DFT results

We ran PET-OMAD-S (machine-learned potential) on Au substituting for Cu in CoNiCuAl2 (P3m1) (1 in 6) and found that its substitution energy is -0.40 eV.
We ran N12 on the (11-20) surface of CdAlSbS (R3m) (6.4 Å film) (remark: doubtful: it includes the strain energy of another functional's geometry) and found that its surface energy per unit area is 0.40 J/m^2.
When Al6NAsSb4 (C2) is calculated with r²SCAN, the formation energy is -0.32 eV/atom.
When C40 TiSi₂(0001) (4.4 Å film) is calculated with GGA-PBEsol, the work function Φ is 4.08 eV. As measured, TiSi2 (Fddd) has a work function of 3.95 eV.
When KMnF3 (P21/m) is calculated with HSE (remark: not the ground state), the largest on-site spin moment is 4.455 μ_B. Measurements on KMnF3 (Pnma) find an ordered moment of 4.8 μB (for Mn, give or take 0.2, at 10 K, by neutron diffraction, on a powder).
When a neutral N interstitial in MnPt7Ge2Bi2 (I4/mmm) (24-atom cell) is calculated with GGA-PBEsol, the density of states within about 0.4 eV of the Fermi energy is 0.474 states/eV per atom, the spin polarization near the Fermi level is 18.01 %, the total spin magnetic moment of the cell is 7.812 μ_B and the largest on-site spin moment is 3.729 μ_B.
When a (001) thin film of CsAgCl₂ (about 11 Å thick) is calculated with GGA-PBEsol, the ionization potential (IP) is 5.45 eV.
When a neutral La-site vacancy in CaLa₂SnN (P4/mmm, No. 123) (30-atom cell, from the pure elements) is calculated with PET-MAD-S 1.6 (machine-learned potential), the energy of formation is 1.03 eV.
We ran rVV10 on an ultrathin sheet of Ta₂MoS₅Se (Cm, No. 8) (1 layer) (remark: doubtful) and found that its work function Φ is 5.90 eV.
We ran LDA on NaIrS₂(112̄0) (P3̄m1, No. 164) (7.3 Å film) and found that its calculated band gap is 0.28 eV.
We ran HSE on a neutral Cd antisite on the Sn site (site 2 of 2) in CdSn₃Se₄ (R3̄m, No. 166) (32-atom cell) and found that its calculated widest band gap in the vicinity of the Fermi level is 0.294 eV and its calculated HOMO-LUMO energy gap ΔE_HL is 0.294 eV.
When SrAu₂AgZn₂(101̄0) (P3̄m1, No. 164) (15.4 Å film) is calculated with MS-B86bl (remark: doubtful: it includes the strain energy of another functional's geometry), the surface energy per unit area is 0.96 J/m^2.
We ran HSE12s on Ag2SbTe2Se (Cm) and found that its density of states within about 0.4 eV of the Fermi energy is 0.554 states/eV per atom.
We ran MACE-MPA-0 (machine-learned potential) on Sn₂TiTe₃Se₃ (P1, No. 1) (remark: doubtful: it includes the strain energy of another functional's geometry) and found that its ΔH_mix relative to Sn₂TiSe₆ (P3̄1m) and Sn₂TiTe₆ (P3̄1m) is 4.821 meV atom⁻¹.
When a neutral Ag vacancy in Pd2AgCu5 (I4/mmm) (32-atom cell) is calculated with AM05, the density of states within about 0.4 eV of the Fermi energy is 0.361 states/eV per atom.
We ran r²SCAN on C-site Ge in Ag₂CO₃ (P2₁/m, No. 11) (1 in 6) and found that its substitution energy is 0.13 eV.
We ran HSE on MgInBi(110) (F4̄3m, No. 216) (9.9 Å film) (remark: doubtful) and found that its work function Φ is 3.86 eV.
When ZrV₂B₂ (I4/mmm, No. 139) is calculated with mBEEF, the calculated band gap is 0.00 eV.
When Ge-site Ru in argutite (GeO₂) (1 in 8) is calculated with HSE, the calculated widest band gap in the vicinity of the Fermi level is 2.642 eV, the calculated HOMO-LUMO energy gap ΔE_HL is 2.642 eV and the total spin magnetic moment of the cell is 2 μ_B. In experiments on undoped GeO2 (rutile, P42/mnm), the band gap is 4.68 eV (10 K, optical absorption).
We ran rVV10 on InSbSTe2 (Pm) and found that its atomic volume is 30.1 Å3/atom.
When Hf₁₂Co₃Pt (Fm3̄, No. 202) is calculated with MACE-MPA-0 (machine-learned potential), the formation energy is -0.06 eV/atom.
We ran BEEF-vdW on Cl substituting for O (site 1 of 3) in Ca2Co3O8 (C2/m) (1 in 16) and found that its density of states within about 0.4 eV of the Fermi energy is 0.436 states/eV per atom, its spin polarization near the Fermi level is -65.63 %, its total spin magnetic moment of the cell is 5 μ_B and its largest on-site spin moment is 0.670 μ_B.
When a sheet of 2H-MoSSe (P63mc) (2 layers) is calculated with rev-vdW-DF2 (remark: doubtful), the ionization potential (IP) is 6.09 eV.
We ran LDA on Cd substituting for Ga in IrPdCuGa (F-43m) (1 in 8) and found that its density of states within about 0.4 eV of the Fermi energy is 0.505 states/eV per atom.
We ran HISS on Ti₂CSb(112̄0) (R3̄m, No. 166) (4.8 Å film) (remark: doubtful: it includes the strain energy of another functional's geometry) and found that its surface energy per unit area is 1.92 J/m^2.
We ran r²SCAN on C substituting for Si in B20 NiSi (P213) (1 in 16) and found that its a is 4.447 Å and its change in cell volume per atom is -1.199 %.
We ran r²SCAN on P-site C in AgCu₂PS₄ (Pmn2₁, No. 31) (25% C) and found that its calculated widest band gap in the vicinity of the Fermi level is 1.641 eV and its calculated HOMO-LUMO energy gap ΔE_HL is 0.000 eV.
We ran HSEsol on a neutral Sr-site vacancy in SrAg₂InGa (Imm2, No. 44) (25-atom cell) and found that its density of states within about 0.4 eV of the Fermi energy is 0.375 states/eV per atom.
When YLuNi₂In₄ (Amm2, No. 38) is calculated with r²SCAN, the atomic volume is 20.2 Å3/atom.
We ran GGA-PBEsol on a neutral Hf-on-Nb antisite (site 2 of 3) in HfNb6AlC4 (P-6m2) (48-atom cell) and found that its density of states within about 0.4 eV of the Fermi energy is 0.462 states/eV per atom.
We ran LDA on Y3PdAg2 (P4/mmm) and found that its density of states within about 0.4 eV of the Fermi energy is 0.789 states/eV per atom.
When V₂AlC MAX phase is calculated with r²SCAN, the a is 2.883 Å and the unit-cell edge length c is 13.12 Å. Experimentally, it has a = 2.91, c = 13.19 Å (MAX phase).